We ran vdW-DF3-opt2 on monoclinic K4Ge(P2S6)2 (C2/c) and found that its volume is 24.9 Å³/atom. Experimentally, it has a volume of 25.91 Å³/atom (293 K, diffraction).